Calculated properties

With r2SCAN, we obtain for Cu3ScS3 (P63/mmc, #194) a formation energy of -0.87 eV per atom.

With evGW0, we obtain for rhombohedral LAO (R-3c, #167) a calculated band gap of 6.44 eV. As measured, it has a band gap of 5.6 eV (single crystal, optical measurement).

Calculations on GdAg15Hg8CdGe7Te16Se16 (P1, #1) with r2SCAN+rVV10 yield a density of 6.69 g/cm³, an energy above competing phases of 61 meV/atom and a cohesive energy of 2.88 eV/atom.

Calculations on Li4Mg7Co2Ni12Cu4Bi16 (R-3m, #166) with r2SCAN yield a calculated band gap of 0.00 eV.

With r2SCAN, we obtain for Sr4Bi2O (I4/mmm, #139) a net magnetic moment of 0.00 μB per atom.

With r2SCAN+rVV10, we obtain for silicon dioxide (C2, #5) a bulk modulus of 16 GPa. Experimentally, SiO2 (amorphous, fused quartz) has a bulk modulus of 36.9 GPa (293 K).

Calculations on CoNiSi (Pnma, #62) with r2SCAN yield a shear modulus of 106 GPa and a Young's modulus of 276 GPa.

Calculations on Ni2CuAl (P-3m1, #164) with r2SCAN (remark: the magnetic order is undecided) yield a largest atomic moment of 0.27 μB, a magnetisation of 0.08 T, a size of the spin polarisation at Fermi level of 46 % and a lead of parallel spins over the best other order of 1 meV per magnetic atom.